DFT results

We ran DFT (PBE) on Ni3Pd (No. 65) (remark: doubtful: the average over energy may be far from the value at the Fermi level itself, and can even change the other way) and found that its density of states within about 0.2 eV of the Fermi energy is 1.438 states/eV per atom.
When CrWB2 (Amm2) is calculated with DFT-LDA, the density of states within about 0.2 eV of the Fermi energy is 0.561 states/eV per atom and the average band velocity magnitude at EF is 4.252 10⁵ m/s.
We ran WC on a sheet of SnCdSeTe and found that its density of states within about 0.2 eV of the Fermi energy is 0.236 states/eV per atom.
We ran LAK on Sc2CuSnN4 (No. 187) and found that its density of states within about 0.2 eV of the Fermi energy is 0.386 states/eV per atom.
When Ta3W2C5 (Immm) (+1% biaxial strain in the (001) plane) is calculated with DFT (PBE), the density of states within about 0.2 eV of the Fermi energy is 0.414 states/eV per atom, the ΔE vs. the undeformed cell is 4.494 meV/atom and the ⟨σ∥⟩ (tension positive) is 6.367 GPa.
When rock salt zirconium(III) nitride is calculated with DFT-LDA, the density of states within about 0.2 eV of the Fermi energy is 0.338 states/eV per atom and the average band velocity magnitude at EF is 10.11 10⁵ m/s.
When IrPd2Au3 (No. 12) (under biaxial strain of -2.4% in the (100) plane, other dimensions fixed) is calculated with DFT (PBEsol), the density of states within about 0.2 eV of the Fermi energy is 0.867 states/eV per atom, the ΔE vs. the undeformed cell is 29.57 meV/atom and the ⟨σ∥⟩ (tension positive) is -13.23 GPa.
We ran revTPSS on rutile vanadium(IV) oxide and found that its density of states within about 0.2 eV of the Fermi energy is 0.450 states/eV per atom, its degree of spin polarisation around EF is 99.15 % and its maximum local spin moment is 1.054 Bohr magnetons.
When RuNi3Ge2Si2 (No. 6) is calculated with DFT (PBE), the density of states within about 0.2 eV of the Fermi energy is 0.267 states/eV per atom.
We ran DFT (r2SCAN) on β′-AgZn (No. 221) ([001]–[110] shear strain: +2.25%) and found that its density of states within about 0.2 eV of the Fermi energy is 0.233 states/eV per atom, its average band velocity magnitude at EF is 14.76 10⁵ m/s, its ΔE vs. the undeformed cell is 1.019 meV/atom and its τ_shear is 1.265 GPa.
When FeB-type TiSi (Pnma) (-2.25% biaxial strain in the (001) plane) is calculated with optB88-vdW, the density of states within about 0.2 eV of the Fermi energy is 0.319 states/eV per atom.
Experimentally, CsMn2P2 (I4/mmm) has an ordered moment of 2.94 μB (for Mn, at 3.5 K, by neutron diffraction, on a powder). When CsMn2P2 (No. 139) (biaxially strained by -0.75% in the (110) plane) is calculated with DFT (PBE), the density of states within about 0.2 eV of the Fermi energy is 0.652 states/eV per atom, the degree of spin polarisation around EF is -67.57 %, the maximum local spin moment is 1.874 Bohr magnetons, the ΔE vs. the undeformed cell is 1.001 meV/atom and the ⟨σ∥⟩ (tension positive) is -0.916 GPa.
When WTiO4 (No. 65) (+3% uniaxial strain parallel to [001]) is calculated with LAK, the density of states within about 0.2 eV of the Fermi energy is 0.649 states/eV per atom.
When platinum monobismuthide (PtBi) (No. 194) (fixed PtSn cell) is calculated with DFT (PBE), the density of states within about 0.2 eV of the Fermi energy is 0.444 states/eV per atom and the average band velocity magnitude at EF is 8.726 10⁵ m/s.
Measurements on Co (cubic close-packed (fcc), nanocrystalline, Fm-3m) find an ordered moment of 1.8 μB (film, 21.6 nm, for Co, 300 K, SQUID magnetometry). We ran LDA (VWN) on cobalt metal (Co) (No. 225) and found that its density of states within about 0.2 eV of the Fermi energy is 1.172 states/eV per atom, its average band velocity magnitude at EF is 3.661 10⁵ m/s, its degree of spin polarisation around EF is -72.05 % and its maximum local spin moment is 1.640 Bohr magnetons.
When boron monophosphide (BP) (No. 194) is calculated with DFT (r2SCAN), the density of states within about 0.2 eV of the Fermi energy is 0.246 states/eV per atom and the average band velocity magnitude at EF is 11.22 10⁵ m/s.